Computed values

* AlCu₂Pt (P3̄m1, trigonal): DFT-PBEsol electron-phonon resistivity at 300 K 6.3 μΩ-cm
* AlB2-type NbB2 (P6/mmm): DFT (r2SCAN) electron-phonon resistivity at 300 K 9.8 μΩ-cm; vs experiment: resistivity 32 μΩ cm (300 K)
* B2 CuPd, (110) plane strained biaxially by +3%: DFT-PBEsol electron-phonon resistivity at 300 K 5.1 μΩ-cm; vs experiment: unstrained CuPd (Pm-3m): resistivity 5.48 μΩ cm (polycrystal, 295 K, resistometry)
* rock-salt HfN (Fm-3m): DFT-PBEsol electron-phonon resistivity at 300 K 11.2 μΩ-cm; vs experiment: resistivity 32 μΩ cm (NaCl type)